First-principles data

formula, symmetry, case, experimental value, method, remark, result
P2Se5, P21/c, -, "volume = 26.97 Å³/atom (295 K, diffraction)", r2SCANh, -, volume 29 Å³/atom
corundum-type Ti2O3, R-3c, -, "formation enthalpy = -1520.9 kJ/mol, or -3.1526 eV/atom (β, 298 K)", r²SCAN, -, energy of formation -3.2 eV/atom
hcp Os, -, -, "shear modulus = 275.2 GPa (single crystal, Hill average of measured single-crystal constants), Young's modulus = 675.2 GPa (single crystal, Hill average of measured single-crystal constants), Poisson's ratio = 0.25 (hexagonal, 293 K), C11 = 749.5 GPa (single crystal, 300 K), C12 = 229.9 GPa (single crystal, 300 K), C13 = 217.8 GPa (single crystal, 300 K)", BEEF-vdW, -, isotropic shear modulus 257 GPa; isotropic Young's modulus 631 GPa; isotropic Poisson's ratio 0.227; elastic constant C11 716 GPa; elastic constant C12 212 GPa; elastic constant C13 204 GPa
α-InCl, P213, -, volume = 29.56 Å³/atom (diffraction), rVV10, -, volume 30 Å³/atom
Li2Mo2O5(SeO3)2, Pmn21, -, -, revPBE+D3, -, energy of formation -1.5 eV/atom
CdCl2-type MnCl2, -, -, -, HSE06+D3, D3 may have made this false, computed band gap 5.1 eV
Cu2CoSnS4, I-42m, -, -, revPBE+D3, D3 may have made this false, computed least direct gap 0.18 eV
Ca4Al6WO16, I-43m, -, a = 9.29 Å (diffraction), r²SCAN, -, lattice constant a 9.358 Å
ilmenite-type CoTiO3, -, -, -, LAK, -, computed least direct gap 1.59 eV
SrFe2As2, I4/mmm, -, -, vdW-DF3-opt2, in its own antiferromagnetic order, net moment 0.0 μB/atom
KAg2SbS3, P-1, -, -, PBE+D3, -, computed least direct gap 1.58 eV
CaZn2N2, P-3m1, on the r2SCAN structure, "band gap = 1.98 eV (trigonal, isostructural to CaMg2N2, ceramic, 10 K, photoluminescence)", "G0W0 from r2SCAN, plus r2SCAN's shift by spin-orbit coupling", -, computed band gap 1.9 eV